Formula & Symmetry & System & Theory & Remark & Result & measured \\
\hline
C$_{2}$H$_{4}$N$_{2}$Se$_{2}$ & P2$_{1}$/c & - & r2SCAN & doubtful & harmonic mean of the directional hole effective masses 1.322 mₑ & - \\
scandium phosphate & Cmcm & - & DD-RSH-CAM & - & calculated lowest direct bandgap 7.898 eV & - \\
Sc$_{4}$SbTeSeS & P2/m & - & LDA & - & DOS within ~0.2 eV of E$_{F}$ 0.510 states/eV per atom & - \\
NaBe4As3 & P4/mmm & - & HSE06 & - & crystal density 3.617 g/cc; mean NN distance 2.389 Å; unit cell dimension a 3.711 Å; lattice constant c 9.460 Å; avg. NN distance at the Na site (20 neighbors) 3.561 Å & - \\
AgPt$_{5}$ & Cmmm & - & r2SCAN & - & calculated VBM–CBM gap 0.00 eV & - \\
Nb5MoRu4 & P4/mmm & - & r2SCAN & - & ΔE$_{f}$ -0.25 eV/atom & - \\
NiMgC$_{2}$ & P4/nmm & - & PBEsol & - & ΔE$_{f}$ 0.20 eV/atom & - \\
GaFe$_{4}$Hf$_{5}$ & P4/mmm & - & MACE-MPA-0 (machine-learned potential) & - & ΔE$_{f}$ -0.32 eV/atom & - \\
Ga$_{2}$AgPSe$_{2}$ & I$\bar{4}$m2 & +0.5% biaxial strain in the (001) plane & HSE06 & - & unit cell dimension a 3.940 Å; lattice constant c 18.19 Å; crystal density 5.130 g/cc; mean NN distance 2.444 Å; min. P–1NN distance 2.378 Å; longest P bond length in the first coordination shell 2.378 Å & - \\
NiCd$_{6}$ & R$\bar{3}$ & - & PBEsol & - & DOS within ~0.2 eV of E$_{F}$ 0.328 states/eV per atom; polycrystalline shear modulus in the Voigt-Reuss-Hill approximation 10.17 GPa; Hill-averaged Young's modulus 29.27 GPa; second-order elastic constant C$_{11}$ 103.7 GPa; second-order elastic constant C$_{12}$ 75.82 GPa; second-order elastic constant C$_{13}$ 65.07 GPa & - \\
ZnBa$_{3}$Se$_{4}$ & R$\bar{3}$c & - & MACE-MPA-0 (machine-learned potential) & - & atomic volume 33.3 Å³ per atom & - \\
chromium monosilicide & Pm$\bar{3}$m & - & OFR2 & - & net magnetization 0.90 μB/atom & - \\
Mn$_{2}$Ba$_{2}$O$_{5}$ & P4/mmm & - & PBEsol & not the ground state & ΔE$_{f}$ -2.23 eV/atom & - \\
In$_{2}$Ag$_{2}$Au$_{7}$ & C2/m & - & LDA & - & DOS within ~0.4 eV of E$_{F}$ 0.291 states/eV per atom & - \\
AlGa$_{2}$In$_{2}$Sb$_{5}$ & C2 & - & r2SCAN & - & atomic volume 31.4 Å³ per atom & - \\
C$_{14}$H$_{4}$S$_{12}$ & P$\bar{1}$ & +1% uniaxial strain along [010] & M06-HF & - & calculated lowest direct bandgap 7.112 eV & - \\
monoclinic zirconia & P2$_{1}$/c & -4.5% uniaxial strain along [001] & PBEsol & - & calculated lowest direct bandgap 3.988 eV & unstrained ZrO2 (monoclinic, P21/c): smallest direct gap = 5.3 eV (electron energy loss spectroscopy) \\
HgMgGe$_{2}$P$_{4}$ & I$\bar{4}$ & -2.4% uniaxial strain along [001] & r2SCAN & - & energy at which optical absorption first reaches 10 per micrometre 2.131 eV; power reflection coefficient at 589 nm 38.94 %; n(589 nm) 4.277; extinction coefficient κ (λ = 589 nm) 0.410; n(193 nm) 1.589; extinction coefficient κ (λ = 193 nm) 2.348 & - \\
BiNiAuSrSb & P4/nmm & - & r2SCAN & - & ΔE$_{f}$ -0.52 eV/atom & - \\
Zn$_{2}$Pt$_{2}$La & P4/mmm & - & r2SCAN & - & bulk modulus K 120 GPa & - \\
Au$_{3}$Mo$_{4}$O$_{12}$ & Im$\bar{3}$ & -1% biaxial strain in the (001) plane & SOGGA & - & DOS within ~0.4 eV of E$_{F}$ 0.301 states/eV per atom & - \\
ZnBeSi$_{2}$As$_{4}$ & C2 & - & r2SCAN & - & atomic volume 20.2 Å³ per atom & - \\
Ni3Co3Ga2 & Pmmm & - & PBEsol & - & longest Ga bond length in the first coordination shell 2.538 Å & - \\
PtNi2CuCo4 & P4mm & - & MACE-MPA-0 (machine-learned potential) & without LO-TO splitting & maximum zone-center phonon frequency (no LO-TO splitting) 248 1/cm & - \\